Simulation summary

compound & space group & case & functional & remark & highest zone-center phonon [cm-1] & expt. \\
\hline
trigonal In2AlAs2Sb & P3m1 & at p = 3 GPa & PET-MAD-S 1.6 (machine-learned potential) & without LO-TO splitting & 337 & - \\
hexagonal Sc2ZrN2S2 & P-6m2 & in the unit cell of In2ZrN2S2 & MACE-MPA-0 (machine-learned potential) & without LO-TO splitting & 467 & - \\
CrSe2 & P63/mmc & +2% biaxial strain in the (0001) plane & LDA & without LO-TO splitting & 407 & - \\
AuAgSc2 & Fm-3m & - & optB88-vdW & without LO-TO splitting & 203 & - \\
tetragonal RbN2 & I4/mmm & under biaxial strain of -1.5% in the (100) plane & PET-OMat-S (machine-learned potential) & without LO-TO splitting & 1955 & - \\
α-quartz SiO2 & P3121 & - & BKS (force field) & without LO-TO splitting & 1228 & highest zone-centre phonon 1157 cm⁻¹ (1.5 K, infrared reflectivity fit) \\
rock-salt aluminum arsenide & Fm-3m & - & GFN1-xTB (tight binding) & without LO-TO splitting & 229 & AlAs (zinc blende, F-43m): highest zone-centre phonon 363 cm⁻¹ (Raman) \\
trigonal ordered CdS0.5Se0.25Te0.25 & P3m1 & - & GGA-PBEsol & without LO-TO splitting & 285 & - \\